Calculated properties

When c-silicon is calculated with B3LYP, the transverse optical phonon frequency at the Γ point is 518 cm-1 and the longitudinal-optical (LO) phonon frequency at the Brillouin zone center is 518 cm-1. When Si (Fd-3m) is measured, the zone-centre TO phonon is 520 cm⁻¹ (bulk, zero pressure, Raman) and the zone-centre LO phonon is 520 cm⁻¹ (single crystal, wafer substrate, Raman).
We ran r2SCAN+rVV10, with HSE06's ε∞ on siderite (iron carbonate) [R-3c, #167] and found that its total (electronic + ionic) dielectric constant is 7.8. Measurements on it find a static permittivity of 6.78 (siderite, average value, mineral powder).
When Ca<sub>10</sub>Ge<sub>16</sub>B<sub>6</sub>O<sub>51</sub> [Pba2, #32] is calculated with vdW-DF-cx, the unit-cell parameter a is 15.117 Å, the unit cell dimension b is 26.371 Å and the c is 4.729 Å.
When delta-CsPbI3 [Pnma] (on the r2SCAN+rVV10 structure) is calculated with HSE06 with spin-orbit coupling, the computed bandgap is 2.49 eV.
We ran HSEsol on cesium chromate (Cs<sub>2</sub>CrO<sub>4</sub>) [Pnma, #62] and found that its computed bandgap is 4.81 eV.
We ran r2SCAN0 on layered perovskite strontium pyroniobate [Cmc2<sub>1</sub>, #36] and found that its unit-cell parameter a is 3.937 Å, its unit cell dimension b is 26.804 Å and its c is 5.698 Å. As measured, it has a = 3.933, b = 26.726, c = 5.683 Å (on the paper's own axes).
We ran rev-vdW-DF2 on half-Heusler hafnium nickel tin and found that its bulk modulus B<sub>0</sub> is 133 GPa.
When Cs<sub>2</sub>MgSn<sub>3</sub>Se<sub>8</sub> [P2<sub>1</sub>2<sub>1</sub>2<sub>1</sub>, #19] is calculated with r2SCAN0, the computed lowest direct bandgap is 3.33 eV. When it is measured, the band gap is 1.92 eV (orthorhombic).
When AlO(OH) [Pmn21] is calculated with r2SCANh, the computed bandgap is 7.87 eV.
We ran r2SCAN0 on fluorite-type lead fluoride and found that its total (electronic + ionic) dielectric constant is 34.7. Measurements on PbF2 (Fm-3m) find a static permittivity of 29.3 (cubic, temperature doubtful, printed as about 20 K).
We ran r2SCANh on rock-salt strontium telluride [Fm-3m, #225] and found that its bulk modulus B<sub>0</sub> is 35 GPa. In the lab, SrTe (Fm-3m) shows a bulk modulus of 39.5 GPa (powder).
We ran B3LYP on K<sub>2</sub>EuSiSe<sub>5</sub> [P2<sub>1</sub>/c, #14] and found that its formation energy from the elements is -1.25 eV/atom.
When tetragonal TlSe [I4/mcm] is calculated with r2SCAN+rVV10, the binding energy per atom relative to free atoms is 2.90 eV/atom.
When dicalcium ferrite (Ca<sub>2</sub>Fe<sub>2</sub>O<sub>5</sub>) [Pnma, #62] is calculated with PET-OMat, Reuss's bound at 300 K, on a structure that the potential relaxed and DFT didn't, the bulk modulus B<sub>0</sub> is 111 GPa.
When orthorhombic LuFeO<sub>3</sub> (on the r2SCAN+U structure) is calculated with HSE, the computed bandgap is 3.68 eV. In the lab, it shows an optical gap of 2.06 eV (taking the gap as direct, at an unstated temperature, from a Tauc plot of absorbance, on a powder).
When Zn<sub>3</sub>In<sub>2</sub>S<sub>6</sub> [P3m1, #156] is calculated with rev-vdW-DF2, the unit-cell parameter a is 3.880 Å and the c is 18.319 Å. As measured, it has a = 3.87, c = 18.9 Å (X-ray diffraction).
When Ba2SmInTe5 [Cmc21] is calculated with revPBE, the formation energy from the elements is -1.33 eV/atom.
When chalcopyrite copper aluminum disulfide is calculated with vdW-DF2, the average volume per atom is 20.1 Å³ per atom. Experimentally, it has a volume of 18.57 Å³/atom (diffraction).
We ran GGA-PBEsol on NbMn<sub>2</sub> [P6<sub>3</sub>/mmc, #194] and found that its formation energy from the elements is -0.15 eV/atom. When it is measured, the formation enthalpy is -45.2 kJ/mol, or -0.156 eV per atom (at 298 K, by drop calorimetry).
When silicon hexaboride (SiB<sub>6</sub>) [Pm-3m, #221] is calculated with r2SCAN+D4 (remark: from a calculation that gave no moduli), the C<sub>11</sub> is 426 GPa, the C<sub>12</sub> is 23.2 GPa, the C<sub>13</sub> is 23.2 GPa, the C<sub>33</sub> is 426 GPa, the C<sub>44</sub> is -13.9 GPa and the C<sub>66</sub> is -13.9 GPa.
When LuCo<sub>3</sub>B<sub>2</sub> [P6/mmm, #191] is calculated with r2SCAN+D4, the net magnetic moment μ is 0.05 Bohr magnetons per atom.
We ran PBE+D3 on CrF3 [R-3c] (remark: D3 may have made this false) and found that its computed bandgap is 1.81 eV.
When LiMgVO<sub>4</sub> [Cmcm, #63] (on the r2SCAN+D4 structure) is calculated with r²SCAN (remark: of the electrons alone, at long wavelengths), the refractive index is 1.85 and the optical anisotropy Δn is 0.0213.
When LuCd<sub>4</sub>O(BO<sub>3</sub>)<sub>3</sub> [Cm, #8] is calculated with SCAN, the unit-cell parameter a is 7.906 Å, the unit cell dimension b is 15.690 Å, the c is 3.439 Å and the beta is 99.66 °.